We ran DFT (r2SCAN) on Y5Ga3 in P63/mcm and found that its largest atomic moment is 0.08 μB, its magnetisation is 0.05 T and its size of the spin polarisation at Fermi level is 1 %.
We ran DFT (r2SCAN) on the (001) surface of tetragonal Cu2 V1 in I4/mmm and found that its surface energy is 1.79 J/m².
We ran r²SCAN+rVV10 on orthorhombic Ba3 Cd2 In3 in Cmcm and found that its volume is 33.7 Å³ per atom.
When β-SnB4O7 is calculated with a calculation of effective masses (r²SCAN on HSE06's structure, without spin-orbit coupling), the holes' distance to the next band at their edge is 0.34 eV.
When monoclinic O4 Pd1 Se1 in C2/c is calculated with optB86b-vdW, the density is 4.61 g/cm³ and the energy above competing phases is 152 meV/atom.
We ran r²SCAN+rVV10 on orthorhombic Cl9 Fr3 Sb2 in Pnma and found that its energy of formation is -1.70 eV per atom.
We ran r²SCAN+rVV10 on orthorhombic Ge1 O1 in P212121 and found that its elongation of the equilibrium shape is 1.194, its flatness of the equilibrium shape is 1.08, its share of the equilibrium shape on its main form of face is 32 %, its mean surface energy of the equilibrium shape is 0.50 J/m², its formation energy of a 5 nm particle is -1.155 eV per atom and its sphericity of the equilibrium shape is 0.93.
We ran DFT (r2SCAN) on hexagonal B1 Co4 Gd1 in P6/mmm and found that its volume is 12.4 Å³ per atom.
When BaThCl6 in P-6 is calculated with hybrid DFT (HSE06), the theoretical band gap is 5.35 eV.
We ran r²SCAN+rVV10 on orthorhombic Al1 In2 N3 in Imm2 and found that its net moment is 0.00 μB per atom.
When the (10-17) surface of rhombohedral Ge1 Lu2 Te1 in R-3m is calculated with r²SCAN+rVV10, the surface energy is 1.03 J/m².
We ran DFT (r2SCAN) on the (110) surface of cubic Hg1 Lu3 N1 in Pm-3m and found that its surface energy is 1.49 J/m².
When ScWSi in Pnma is calculated with DFT (r2SCAN), the density is 8.44 g/cm³, the energy above competing phases is 4 meV/atom, the cohesive energy is 6.13 eV/atom and the states at Fermi level is 0.41 per eV per atom.
We ran BEEF-vdW on tetragonal Ga1 Pt6 Ti1 in P4/mmm and found that its net moment is 0.00 μB per atom.
When the (110) surface of cubic ordered In0.125Ga0.875As in F-43m is calculated with DFT (r2SCAN) (remark: on the GaAs side of (110), C next to Ga, H to As), the energy of CH4's fragments side by side in r2SCAN is 0.80 eV.
When orthorhombic Hg1 Mg2 S3 in Cmc21 is calculated with r²SCAN+rVV10, the energy of formation is -1.17 eV per atom.
When rhombohedral Cd1 Fe4 Ni1 O8 in R3m is calculated with r²SCAN+U, the largest atomic moment is 3.96 μB, the magnetisation is 0.89 T and the lead of parallel spins over the best other order is -106 meV per magnetic atom.
We ran r²SCAN+rVV10 on the (010) surface of Y2ThN in Immm and found that its surface energy is 1.14 J/m².
When HoCu4Cd in F-43m is calculated with DFT (r2SCAN), the volume is 15.0 Å³ per atom. Experimentally, it has a volume of 15.75 Å³/atom (diffraction).
We ran hybrid DFT (HSE06) on rhombohedral As1 H3 O3 in R3 and found that its net moment is 0.00 μB per atom.
We ran an optimally tuned hybrid (PBE-based) on monoclinic ordered CuGaSe1.5S0.5 in C2 and found that its tuned share of exact exchange at short range is 26.5 % and its spread of the Wannier function that it's tuned on is 3.92 Å².
When Ag2ZnGeTeS3 in Cm is calculated with DFT (r2SCAN), the density is 5.13 g/cm³, the energy above competing phases is 65 meV/atom and the cohesive energy is 3.15 eV/atom.
When rhombohedral Ca3 Mo1 O6 in R-3 is calculated with r²SCAN+rVV10, the bulk modulus is 121 GPa.
When monoclinic F1 Nb1 O4 Zr1 in Cc is calculated with hybrid DFT (HSE06), the theoretical band gap is 4.75 eV.